Calculated properties

crystal	space group	system	method	remark	result	experimental value
Al2PAs	R3m	-	HSE06 hybrid DFT	-	density ρ 3.069 g/cm³; nearest-neighbor distance averaged over all atoms 2.392 Å	-
CH$_{3}$SiNO	Pnma, no. 62	at a pressure of 6 GPa	MACE-MPA-0+D3(BJ) (machine-learned potential)	-	volume 10.3 A^3/atom	-
C$_{14}$H$_{6}$Mn$_{2}$O$_{6}$	P$\bar{1}$, no. 2	at a pressure of 6 GPa	r²SCAN+rVV10	-	volume 9.2 A^3/atom	C14H6Mn2O6 (P-1) at ambient pressure: volume = 12.14 Å³/atom (150 K, diffraction)
In$_{5}$GaAs$_{3}$Sb$_{3}$	Pmm2, no. 25	-	mBEEF	-	calculated band gap 0.00 eV	-
Hf$_{2}$Sn$_{3}$Te$_{10}$	P$\bar{3}$m1, no. 164	-2% (0001) biaxial strain	rev-vdW-DF2	-	volume 31.0 A^3/atom	-
LiLa2CuO2S2	P-4m2	-	DFT (PBEsol)	-	cell parameter a 3.956 Å; unit-cell parameter c 8.423 Å; density ρ 5.599 g/cm³; nearest-neighbor distance averaged over all atoms 2.363 Å	-
PbAs2S4	R-3m	-	DFT-LDA	-	electron band mass 0.17 m_0	-
VCo	Pm$\bar{3}$m, no. 221	-	r²SCAN+SOC	-	net spin moment 0.98 μ_B/atom	-
Sc$_{5}$Bi$_{4}$Se	Immm, no. 71	-	GAM	-	near-Fermi-level density of states (DOS, window half-width ≈ 0.2 eV) 0.379 states/eV per atom	-
HgSnS	Cmcm, no. 63	-	r²SCAN+rVV10	-	cell parameter a 3.745 Å; length of lattice vector b 14.47 Å; unit-cell parameter c 5.859 Å; density ρ 7.353 g/cm³; nearest-neighbor distance averaged over all atoms 2.703 Å; minimum first-shell coordination distance d$_{min}$ of Hg 2.929 Å	-
TiAl$_{2}$	Cmcm, no. 63	in the TiSi$_{2}$ lattice	r2SCAN meta-GGA	-	nearest-neighbor distance averaged over all atoms 2.510 Å; average Al-site bond length (first coordination sphere) 2.714 Å	-
PdCo$_{3}$GeSi$_{3}$	R3, no. 146	-	r2SCAN meta-GGA	-	near-Fermi-level density of states (DOS, window half-width ≈ 0.2 eV) 0.424 states/eV per atom	-
Nb$_{4}$Re	I4/m, no. 87	-	DFT (PBEsol)	-	near-Fermi-level density of states (DOS, window half-width ≈ 0.2 eV) 0.792 states/eV per atom	-
MnAuZn$_{6}$	P4/mmm, no. 123	treated as non-magnetic	DFT (PBEsol)	-	near-Fermi-level density of states (DOS, window half-width ≈ 0.4 eV) 0.712 states/eV per atom; total energy relative to the ferromagnetically initialized calculation 624.9 meV per Mn atom	-
ZrTiGe	P-62m	-	DFT (PBEsol)	-	near-Fermi-level density of states (DOS, window half-width ≈ 0.2 eV) 0.655 states/eV per atom	-
C$_{24}$H$_{20}$Si	P$\bar{4}$2$_{1}$c, no. 114	+1% (110) biaxial strain, out-of-plane dimension fixed	r²SCAN+D3(BJ)-ATM	-	electron band mass 1.97 m_0	-
Al6GaInP8	No. 8	-	r2SCAN meta-GGA	doubtful	electron band mass 0.42 m_0	-
RbYO2	R-3m	-	DFT (PBEsol)	without LO-TO splitting	highest Γ-point phonon frequency 467 cm-1	-
Ge$_{2}$SnSiO$_{8}$	Pmmm, no. 47	-	rigid-ion Morse (force field)	-	volume 9.7 A^3/atom	-
Zr2NbWN4	C2/m	-	PBEsol+DMFT	-	largest screened d-shell local moment in the paramagnetic phase 0.085 μ_B; instantaneous d-shell moment (maximum over sites) 1.594 μ_B; quasiparticle mass enhancement factor m*/m$_{b}$ 1.039	-
CsFe2Bi2	I4/mmm	-	DFT (PBEsol)	without LO-TO splitting	highest Γ-point phonon frequency 229 cm-1	-
Sn$_{2}$SeTe	-	sheet, strained +2% along both in-plane axes	LAK	doubtful: it relaxed to a cell whose proportions differ from the given one's by over 8%	ionization potential 4.90 eV	-
Na$_{2}$ZrTeO$_{6}$	R$\bar{3}$, no. 148	-	MACE-MPA-0 (machine-learned potential)	-	bulk modulus B 116 GPa	-
CuFe$_{2}$Si	Fm$\bar{3}$m, no. 225	-	BEEF-vdW	-	near-Fermi-level density of states (DOS, window half-width ≈ 0.2 eV) 1.042 states/eV per atom; avg. Fermi velocity v$_{F}$ 2.390 10⁵ m/s; spin polarization P close to the Fermi level -66.22 %; arithmetic mean of the Voigt and Reuss shear moduli 59.19 GPa; VRH Young's modulus 160.7 GPa; c$_{11}$ 212.4 GPa	-
C$_{6}$H$_{2}$F$_{4}$O$_{2}$	P2$_{1}$/c, no. 14	at a pressure of 1.5 GPa	r²SCAN+rVV10	-	calculated band gap 3.19 eV	-
Ti$_{4}$O$_{4}$TeS$_{3}$	I4mm, no. 107	-	r²SCAN+D3(BJ)	-	volume 14.7 A^3/atom	-
BaYMn$_{4}$P$_{4}$	P4/mmm, no. 123	at a pressure of 1.5 GPa	PBEsol+SOC	-	near-Fermi-level density of states (DOS, window half-width ≈ 0.2 eV) 0.753 states/eV per atom; largest atomic spin magnetic moment 1.313 μ_B; maximum on-site orbital magnetic moment (absolute value) 0.013 μ_B	-
TiNb$_{4}$	C2/m, no. 12	-	PET-OMAD-S (machine-learned potential)	-	bulk modulus B 136 GPa	-
Fe$_{2}$NiB	I$\bar{4}$, no. 82	+4.5% uniaxial deformation along [100], cell otherwise fixed	DFT (PBEsol)	-	net spin moment 1.05 μ_B/atom	-
Nb$_{5}$Sb	Cmmm, no. 65	-	DFT (PBEsol)	-	volume 17.9 A^3/atom	-
CaIr$_{2}$In$_{2}$	I4/mmm, no. 139	-	TPSS	-	volume 21.8 A^3/atom	-
LaIr$_{2}$In$_{2}$	I4/mmm, no. 139	-	HSE06 hybrid DFT	-	ΔH$_{f}$ -0.40 eV/atom	-